Computed values

K2TeBr4I2 (C2/m, monoclinic) by HSE06 → unit-cell parameter a 13.67 Å, b-axis length 7.790 Å, c lattice constant 8.025 Å, ρ_calc 3.653 g/cc, mean NN distance 2.920 Å, interaxial angle β in the conventional cell 124.0 °
HfSnS2Te2 (Imma), +2.4% biaxial strain in the (001) plane by r²SCAN → unit-cell parameter a 8.036 Å, b-axis length 8.273 Å, c lattice constant 10.37 Å, ρ_calc 5.941 g/cc, mean NN distance 2.654 Å, minimum first-shell coordination distance d_min of Te 2.880 Å
Na2TlNbO4 (sodium thallium niobium oxide) (I-42m, tetragonal) by HSE06 → unit-cell parameter a 5.875 Å, c lattice constant 7.860 Å, ρ_calc 4.986 g/cc, mean NN distance 2.093 Å, minimum first-shell coordination distance d_min of Tl 2.841 Å, distance from Tl to its farthest first-shell neighbor 3.252 Å
stannous bromide (SnBr2) (Pnma, orthorhombic), uniaxial strain ε = -1.5% along [001] by r2SCAN+rVV10 → unit-cell parameter a 8.650 Å, b-axis length 4.192 Å, c lattice constant 10.29 Å, ρ_calc 4.957 g/cc, mean NN distance 2.816 Å, minimum first-shell coordination distance d_min of Sn 2.787 Å; vs lab value: SnBr2 (Pnma): a = 8.394, b = 4.237, c = 10.525 Å (X-ray powder diffraction, on the paper's own axes); unstrained SnBr2 (Pnma): density = 4.923 g/cm³
CuCd2GaS4 (copper cadmium gallium sulfide) (I-42m, tetragonal) by HSE06 → unit-cell parameter a 5.605 Å, c lattice constant 11.27 Å, ρ_calc 4.564 g/cc, mean NN distance 2.367 Å, minimum first-shell coordination distance d_min of S 2.300 Å, distance from S to its farthest first-shell neighbor 2.533 Å
Sb4TeSe3Cl4 (P3m1, trigonal), (0001) plane strained biaxially by -1.6% by HSE06+D3 → unit-cell parameter a 8.007 Å, c lattice constant 6.391 Å, ρ_calc 4.649 g/cc, mean NN distance 2.676 Å, minimum first-shell coordination distance d_min of Cl 2.590 Å, distance from Cl to its farthest first-shell neighbor 3.075 Å
MnNiGe (P63/mmc) by PBEsol → unit-cell parameter a 4.010 Å, c lattice constant 5.163 Å, ρ_calc 8.601 g/cc, mean NN distance 2.404 Å; vs lab value: a = 4.066, c = 5.392 Å (Ni2In type)
Pb7Se3Te4 (R-3m, rhombohedral), uniaxial strain ε = -1.6% along [0001] by r²SCAN → unit-cell parameter a 4.538 Å, c lattice constant 76.06 Å, ρ_calc 8.071 g/cc, mean NN distance 3.157 Å, minimum first-shell coordination distance d_min of Se 3.108 Å, distance from Se to its farthest first-shell neighbor 3.111 Å